Simulation summary

* AgInS2 [Pna21], (100) surface, 3.5 Å film: r2SCAN+D4 electron affinity 3.57 eV
* CoCu4, film with its surfaces parallel to the (0001) planes, ≈10-Å-thick layer, film plane {111} in the underlying cubic frame, outermost Cu exchanged for Fe: HSE03 density of electronic states g(E) within roughly 0.2 eV on either side of the Fermi level 0.413 states/eV per atom, DOS spin polarization near EF -42.48 %, maximum atom-resolved spin moment 3.198 μB
* NaLi2InF6 [R3, no. 146], Pb substituting for Li (Pb_Li) (site 1 of 2), 1 in every 8 substituted: PET-OMat-S (machine-learned potential) energy of substitution 3.49 eV
* ordered PbSnSe0.5Te0.25S1.25 [Immm, no. 71]: HSE06 E_form -0.43 eV per atom
* LaSnO (100) [P4/nmm, no. 129], t_film = 10.1 Å: MS-PBEl (remark: doubtful) density of electronic states g(E) within roughly 0.2 eV on either side of the Fermi level 0.235 states/eV per atom
* ordered Hg0.25Cd0.75Te [Cm, no. 8]: PBEsol average volume per atom 34.3 Å3/atom
* NiBi2PtO6 [R3, no. 146], neutral vacant O site (Va_O) (2-fold site), simulation box of 30 atoms: DD-r2SCANH theoretical largest gap near EF 1.937 eV, theoretical occupied-unoccupied gap 1.937 eV, total magnetization of the cell 6 μB, maximum atom-resolved spin moment 1.694 μB
* caesium silver bismuth bromide double perovskite, Sb substituting for Bi (Sb_Bi), 1 in every 4 substituted: SevenNet-l3i5+D3(BJ) (machine-learned potential) energy of substitution 0.47 eV
* SrLaIr2Ga2 [P-3m1], (11-20) surface, 8.6 Å film: HSE06 work function 2.96 eV
* Pt4Al3In3 [Cm]: PET-OMat-S (machine-learned potential) transverse wave speed cT in a polycrystalline solid 2.106 km/s, elastic-constant Debye temperature TD 266.3 K
* Fe6Co2Pd3Ni [P4mm, no. 99], Cr substituting for Fe (Cr_Fe) (site 3 of 6), 16.7% Cr doping: HSE06 density of electronic states g(E) within roughly 0.4 eV on either side of the Fermi level 0.396 states/eV per atom, DOS spin polarization near EF -23.72 %, total magnetization of the cell 23.39 μB, maximum atom-resolved spin moment 3.414 μB
* dicobalt triselenide (Co2Se3) [R-3c, no. 167], (0001) surface, t_film = 5.2 Å: PBEsol+DMFT largest screened d-shell local moment in the paramagnetic phase 0.744 μB, max. d-shell μ_inst 1.626 μB, mass enhancement m*/m 1.724
* Sc3In2AlN6 [P-3m1, no. 164], neutral Al-on-Sc antisite (Al_Sc) (site 1 of 2), simulation box of 36 atoms: r2SCAN theoretical largest gap near EF 2.066 eV, theoretical occupied-unoccupied gap 2.066 eV
* RbVBr3 [P6_3/mmc, no. 194]: r2SCAN cell parameter a 7.454 Å, cell length c 6.451 Å; vs experiment: a = 7.408, c = 6.28 Å (diffraction)
* Ga2SeS [R3m]: rev-vdW-DF2 directional harmonic mean hole mass ⟨1/mh*⟩⁻¹ 0.298 m0
* Ag9Zn2Al [P4/mmm], neutral Ag vacancy (site 3 of 4), 24-atom cell, from the pure elements: LDA (remark: doubtful: it includes the strain energy of another functional's geometry) defect formation enthalpy ΔHf 1.06 eV
* Sc2Pd5Al [Pbam, no. 55], Cd substituting for Pd (Cd_Pd) (next to 2 Al, 7 Pd and 4 Sc), 1 in every 20 substituted: LDA density of electronic states g(E) within roughly 0.4 eV on either side of the Fermi level 0.556 states/eV per atom
* HfPt2 [I4/mmm, no. 139]: HSE06 theoretical band gap 0.00 eV
* Au6Ag5Sn, film with its surfaces parallel to the (010) planes, ~9 Å slab cut parallel to {11-20} of the hexagonal parent structure, with Li occupying the outermost Ag sites: HSE06 theoretical band gap 0.00 eV
* Mo5Pt4 [I4/mmm]: PBEsol lowest Γ-point phonon frequency excluding acoustic modes (imaginary reported as negative) 103.0 cm-1
* Al2BP3, film with its surfaces parallel to the (100) planes, thickness t ≈ 7 Å (ordered-cell indices), As substitution at the outermost P sites: LDA IP 5.37 eV
* Cd4ZnSeTe4 [I-4m2], neutral Cd-on-Te antisite (next to 2 Cd and 2 Zn), 30-atom cell, from the pure elements: PBEsol defect formation enthalpy ΔHf 3.06 eV
* SrCuInSe3 [P2_1/m, no. 11]: r2SCAN+D3(BJ)-ATM (remark: doubtful) directional harmonic mean hole mass ⟨1/mh*⟩⁻¹ 0.835 m0
* Sr2LaAg6 [P6/mmm, no. 191]: HSE06 (remark: doubtful: it includes the strain energy of another functional's geometry) E_form -0.25 eV per atom